DFT results

Formula & Space group & Case & Functional & Result & experimental value \\
\hline
intermetallic CsPt₃Pb₄ & R3̄m & - & r²SCAN & enthalpy of formation -0.29 eV atom⁻¹ & - \\
NaDyPb2 & P4/mmm & - & PBEsol, at 300 K with vibrations & V(300 K) from PBEsol including phonons 26.83 Å³/atom & - \\
barium copper phosphide BaCu₂P₄ & Fddd & - & r²SCAN+rVV10 & enthalpy of formation -0.59 eV atom⁻¹ & - \\
BeTiO3 & Amm2 & - & r²SCAN & volume per atom 11.7 Å³/atom & - \\
indium tantalum oxide In₂Ta₄O₁₁ & R3̄c & - & HSE06 & magnetization M 0.00 μB/atom & - \\
Cs2PoO3 & P63 & - & r²SCAN with spin-orbit coupling & r²SCAN spin-splitting energy ΔE at the VBM 17 meV; conduction-band-edge spin splitting calculated with r²SCAN 55 meV; valley splitting Δ_v of the valence band edge at the r²SCAN level 17 meV & - \\
CaAlTeBr3 & P3m1 & temperature: 300, carriers: holes, doping: 19 & AMSET in r²SCAN with spin-orbit coupling & hole mobility at 300 K (AMSET) 26 cm²/(V s); Seebeck coefficient calculated with AMSET at 300 K and a hole concentration of 10¹⁹ cm⁻³ 275 μV K⁻¹ & - \\
magnesium hafnium fluoride MgHfF₆ & R3̄ & - & r²SCAN & computed electronic band gap 8.54 eV & - \\
barium hafnium oxide BaHf₂O₅ & Cmmm & - & r²SCAN & enthalpy of formation -3.61 eV atom⁻¹ & - \\
Ca₃GeO & Pnma & - & HSE06 & volume per atom 21.0 Å³/atom & volume 21.12 Å³/atom (diffraction) \\
BaFInTe & P4/nmm & - & r²SCAN+rVV10 & magnetization M 0.00 μB/atom & - \\
ZrO2 & Pca21 & temperature: 300 & Boltzmann equation in PBEsol & average lattice thermal conductivity at 300 K from the Boltzmann transport equation (PBEsol) 9.19 W/m-K & ZrO2 (phase not stated): thermal conductivity 2 W/(m K) (273 to 1473 K) \\